Simulation summary

rock-salt ScN | r²SCAN+SOC | bulk modulus 215 GPa; vs experiment: bulk modulus 221 GPa (powder, synchrotron XRD in a diamond anvil cell to 53.9 GPa)
GaP (P63mc), on the lattice of GaAs | PET-MAD-S 1.6+D3(BJ) (machine-learned potential) | bulk modulus 49 GPa; vs experiment: unstrained GaP (zincblende, F-43m): bulk modulus 91 GPa
bcc Fe | DFT (r2SCAN) | bulk modulus 179 GPa; vs experiment: bulk modulus 168.3 GPa (bcc)
Nb4BPS2 (P-3m1) | SevenNet-l3i5 (machine-learned potential) | bulk modulus 145 GPa
Pd3Ni5 (No. 139) | MEAM (force field) | bulk modulus 187 GPa
Zr4C3N (No. 221), in the unit cell of Ti4C3N | PET-MAD-S 1.6 (machine-learned potential) | bulk modulus 551 GPa
NbMo (Pm-3m) | PET-MAD-S 1.6 (machine-learned potential) | bulk modulus 151 GPa
MgKBO3 (No. 194) | DFT-PBEsol | bulk modulus 108 GPa
Na6SiTe (No. 187) | PET-OMat-S (machine-learned potential) | bulk modulus 16 GPa
In3LiAs2Se2 (No. 115) | PET-OMAD-S (machine-learned potential) | bulk modulus 40 GPa
Ca6AuAl (C2/m) | PET-OMAD-S (machine-learned potential) | bulk modulus 23 GPa
B6AlSb7 (Cm) | PET-OMat-S (machine-learned potential) | bulk modulus 85 GPa
α-quartz SiO2 (P3121) | Vashishta (force field) | bulk modulus 38 GPa; vs experiment: bulk modulus 36.6 GPa (quartz)
Ag (No. 225) | PBE+rVV10L | bulk modulus 102 GPa; vs experiment: bulk modulus 103.6 GPa
TiSiO4 (No. 65) | DFT (LDA) | bulk modulus 275 GPa
Ge3Hf3N8 (No. 174) | DFT-PBE | bulk modulus 139 GPa
Zn5Hg2CdTe8 (No. 6) | Stillinger-Weber (force field) | bulk modulus 50 GPa
B1 MgS | SevenNet-l3i5 (machine-learned potential) | bulk modulus 73 GPa; vs experiment: bulk modulus 78.9 GPa (powder, high-pressure equation of state)
marcasite-type OsP2 (No. 58) | DFT-PBE | bulk modulus 212 GPa
RuGe (No. 221) | DFT-PBE | bulk modulus 212 GPa
rock-salt InN (Fm-3m), at 3 GPa | PET-OMat-S (machine-learned potential) | bulk modulus 167 GPa; vs experiment: InN (rocksalt, Fm-3m) at ambient pressure: bulk modulus 170 GPa
NaSr2SiI (P4mm) | DFT-PBEsol | bulk modulus 14 GPa
NbTiSr2O6 (No. 123) | MACE-MPA-0 (machine-learned potential) | bulk modulus 173 GPa
PbZnSc2 (No. 123) | PET-OMat-S (machine-learned potential) | bulk modulus 66 GPa